We ran HSE on the Cs3BAs2(110) surface (#15) (6.7 Å thick) and found that its calculated smallest valence-to-conduction band gap at the same k-point is 1.557 eV.
We ran HSE on the (010) surface of BaV2O6 (P21/c) (7.9 Å film) and found that its calculated smallest valence-to-conduction band gap at the same k-point is 4.001 eV.
When a sheet of Si2Se (Cmcm) (2 layers) is calculated with HSE, the calculated smallest valence-to-conduction band gap at the same k-point is 0.651 eV.
Experimentally, LaLuO3 (Pnma) has an optical gap of 5.6 eV (at an unstated temperature, on a single crystal). When the LaLuO3(11-20) surface (#156) (3.7 Å thick) is calculated with HSE06@PBE, the calculated smallest valence-to-conduction band gap at the same k-point is 4.576 eV.
We ran HSE06+D3(BJ) on a freestanding sheet of ordered MoS0.6Se1.4 (#8) (1L) and found that its calculated smallest valence-to-conduction band gap at the same k-point is 1.977 eV and its m_h* (harmonic average over directions) is 0.525 m₀.
We ran GGA-PBEsol on a (001) film of Sr2NF (about 13 Å thick, with H for the outermost F) and found that its calculated smallest valence-to-conduction band gap at the same k-point is 1.399 eV.
We ran r²SCAN+D3(BJ) on a freestanding sheet of Ti2Sn3S4Se6 (#8) (1L) and found that its calculated smallest valence-to-conduction band gap at the same k-point is 0.749 eV.
We ran GGA-PBEsol on the InGaAlP3(110) surface (#36) (7.7 Å thick) and found that its calculated smallest valence-to-conduction band gap at the same k-point is 1.914 eV.